DFT results

crystal	symmetry	method	bulk modulus [GPa]	lab value
tetragonal ordered InP₀.₇₅As₀.₂₅	I4̄2m, No. 121	r²SCAN	66	-
cubic Co (cobalt)	Fm3̄m, No. 225	PBE+rVV10L	223	bulk modulus 182 GPa (300 K)
Ta	Im-3m	LDA	223	bulk modulus 197 GPa (polycrystal, 293 K)
rhombohedral BiSb₃Te₆	R3̄m, No. 166	PET-OMat-S+D3(BJ) (machine-learned potential)	34	Bi0.5Sb1.5Te3 (alloy, R-3m): bulk modulus 43.7 GPa (initial sample before powdering, 4 mass% excess Te, ultrasonic)